Simulation summary

Task: estimate the GGA-PBEsol result for FePdS2 (space group P-6m2) (-3% uniaxial strain along [0001]) (remark: doubtful).
Answer: lattice constant c 7.051 Å, shortest distance from S to its first shell of neighbours 2.208 Å, longest distance from S to its first shell of neighbours 2.216 Å and mean transverse strain 0.824 %

Task: estimate the r²SCAN result for CoAl₆Ge₂ (space group P6̄) (under uniaxial strain of -3% in the [112̄0] direction).
Answer: lattice constant c 3.780 Å, density 4.181 g/cm³, mean distance to the nearest neighbour 2.439 Å, shortest distance from Co to its first shell of neighbours 2.343 Å, longest distance from Co to its first shell of neighbours 2.498 Å and mean transverse strain 1.123 %

Task: estimate the GGA-PBEsol result for ordered InAs₀.₈₇₅Sb₀.₁₂₅ (space group R3) (under uniaxial strain of -1.5% in the [112̄0] direction).
Answer: lattice constant c 12.99 Å, density 6.221 g/cm³, mean distance to the nearest neighbour 2.641 Å, shortest distance from In to its first shell of neighbours 2.626 Å, longest distance from In to its first shell of neighbours 2.837 Å and mean transverse strain 0.428 %

Q: What does GGA-PBEsol give for GdMnSi (space group P4/nmm) (under biaxial strain of -1% in the (100) plane)?
A: The lattice constant c is 6.985 Å, the density is 7.493 g/cm³, the mean distance to the nearest neighbour is 2.561 Å, the shortest distance from Si to its first shell of neighbours is 2.385 Å, the longest distance from Si to its first shell of neighbours is 2.398 Å and the strain normal to the (100) plane is 1.009 %.
In experiments on unstrained GdMnSi (P4/nmm), a = 4.016, c = 7.16 Å (polycrystal, powder X-ray diffraction).

Task: estimate the HSE result for PbHgSe2 (space group Pmc21) (remark: doubtful: two programs disagree under PBEsol).
Answer: lattice constant c 6.752 Å

Task: estimate the HSE result for CsInTe₂ (space group Ama2) (remark: doubtful: two programs disagree under PBEsol).
Answer: lattice constant c 8.067 Å

Task: estimate the r²SCAN result for K₃Mg₂F₇ (space group I4/mmm) (remark: doubtful: two programs disagree under PBEsol).
Answer: lattice constant c 21.04 Å

Q: What does r²SCAN give for molybdenum(III) oxide (space group R3̄c) (under uniaxial strain of +1% in the [112̄0] direction)?
A: The lattice constant c is 16.78 Å, the density is 7.552 g/cm³, the mean distance to the nearest neighbour is 2.051 Å, the shortest distance from O to its first shell of neighbours is 2.051 Å, the longest distance from O to its first shell of neighbours is 2.134 Å and the mean transverse strain is -0.285 %.

Task: estimate the r²SCAN result for L11 PtCu (under uniaxial strain of -0.5% in the [112̄0] direction).
Answer: lattice constant c 12.82 Å, density 15.76 g/cm³, mean distance to the nearest neighbour 2.649 Å, shortest distance from Cu to its first shell of neighbours 2.649 Å, longest distance from Cu to its first shell of neighbours 2.717 Å and mean transverse strain 0.157 %
Measurements on unstrained PtCu (L1_1 (rhombohedral, ordered), R-3m) find a = 2.7, c = 12.9 Å. Measurements on unstrained PtCu (rhombohedral mineral, R-3m) find a density of 15.63 g/cm³ (calculated from X-ray cell).

Q: What does HSE06+D3 give for carbon dioxide (space group P4₂/mnm) (remark: doubtful: two programs disagree under rev-vdW-DF2)?
A: The lattice constant c is 4.806 Å.

Q: What does r²SCAN give for YZnSn2 (space group P4/nmm) (+1.2% uniaxial strain along [100])?
A: The lattice constant c is 9.851 Å, the density is 6.959 g/cm³, the mean distance to the nearest neighbour is 2.953 Å, the shortest distance from Zn to its first shell of neighbours is 2.787 Å, the longest distance from Zn to its first shell of neighbours is 3.297 Å and the mean transverse strain is -0.362 %.

Q: What does HSE06+D3 give for selenium monosulfide (space group P1)?
A: The lattice constant c is 9.234 Å, the density is 3.180 g/cm³, the mean distance to the nearest neighbour is 2.145 Å, the shortest distance from S to its first shell of neighbours is 2.032 Å and the longest distance from S to its first shell of neighbours is 2.207 Å.
Experimentally, SeS (phase not stated) has a density of 3.056 g/cm³ (273 K).